First-principles data

crystal	space group	experiment	method	remark	volume [Å³/atom]
ReCr5	P-1	-	GGA-PBEsol	-	11.8
NiCu3Co	Cm, No. 8	-	HSE12s	doubtful: it relaxed to a cell whose proportions differ from the given one's by over 8%	12.5
AlZr4As	P4/mcc, No. 124	-	GGA-PBEsol	-	19.7
TaFeSr2O6	P2_1/c, No. 14	volume 12.57 Å³/atom (diffraction)	GGA-PBEsol	not the ground state	12.4
iron(III) oxide	R-3c, No. 167	volume 10.09 Å³/atom (diffraction)	r²SCAN	doubtful: the run may have ended in a false, metastable or unconverged electronic or spin state	8.7
NiGe4	P4/nbm, No. 125	-	GGA-PBEsol	-	16.4
Al2InP2As	P6_3mc, No. 186	-	GGA-PBEsol	-	22.8
AgCuPt2Mn4	C222, No. 21	-	SOGGA11	not the ground state	15.3
Ta3C2N	Ama2, No. 40	-	PET-MAD-S 1.6 (machine-learned potential)	-	11.9
Zn2ZrSc	P4/mmm, No. 123	-	r²SCAN	-	18.4
PdSc	Cmcm, No. 63	PdSc (Pm-3m): volume 17.69 Å³/atom (diffraction)	PET-OMat-S (machine-learned potential)	-	18.9
SnAg2SSe2	Cmc2_1, No. 36	-	r2SCAN+rVV10	-	26.0
PtTe5	P2/m, No. 10	-	r²SCAN	-	30.1
Pd3Se4	C2/m, No. 12	-	r2SCAN+D3(BJ)	-	19.3
TiPt3S3Te4Se	Cm	-	rev-vdW-DF2	-	22.8
Al5Co4Fe	P4/mmm, No. 123	-	r²SCAN	-	11.3